Calculated properties

[BLYP] β-FeB [Pnma], (001) surface, 4.0 Å film: density of states N(E) averaged over approximately E_F ± 0.2 eV = 0.380 states/eV per atom, near-E_F spin polarization = -43.97 %, largest local magnetic moment (spin contribution) = 2.376 μB
[optB86b-vdW] pyrite-type SiP2 [Pa-3] (remark: doubtful: it includes the strain energy of another functional's geometry): heat of formation = -0.16 eV per atom
[optB88-vdW] SnSi5C6 [P3m1]: theoretical largest gap near E_F = 0.857 eV, theoretical HOMO-LUMO gap = 0.857 eV
[DFT-LDA] ZrTiGeSi3 [C2]: cell volume per atom = 15.1 Å3/atom
[HSE06@PBE] BN [P-6m2], two-dimensional (2D) nanosheet, 4-layer-thick film (remark: doubtful): E_vac − E_CBM = 1.04 eV; vs observed: BN (cubic, F-43m): electron affinity -0.3 eV
[r2SCAN meta-GGA] pyrite-type CdS2, point defect Br(S), substitution level 1/16 (remark: doubtful): M_tot per cell = 1 μB
[RPBE] LaYAl2O6 [R32], neutral point defect V(La), cell size N_atoms = 40: M_tot per cell = 2.998 μB, largest local magnetic moment (spin contribution) = 0.364 μB
[WC] ZrTiSn2S4Se4, two-dimensional (2D) nanosheet (remark: doubtful): workfunction = 5.73 eV
[HSE06 hybrid DFT] ordered Zr0.5Ti0.5O2(1 0 0) surface [Pmma], d_slab = 3.9 Å: valence band maximum below the vacuum level = 8.15 eV
[PBEsol0] GeCu2O4 [Fddd]: theoretical HOMO-LUMO gap = 3.768 eV, largest local magnetic moment (spin contribution) = 0.731 μB; vs observed: GeCu2O4 (I41/amd): ordered moment 0.89 μB (for Cu, roughly, at 2 K, by neutron diffraction, on a powder)
[DFT (PBEsol)] cubic BaSnO3 [Pm-3m], point defect Fe(Sn), Fe doping level: 25%: unit-cell edge length a = 4.089 Å, mean dopant–neighbour distance over the 6 closest atoms = 1.982 Å, volume change per atom = -3.330 %
[DFT (PBE)] h-BN-type MgO(11-20) surface, d_slab = 8.7 Å (remark: doubtful: it includes the strain energy of another functional's geometry): surface formation energy = 1.13 J/m2; vs observed: MgO (Fm-3m): mean surface energy 1 J/m² (298 K, in vacuum or inert gas)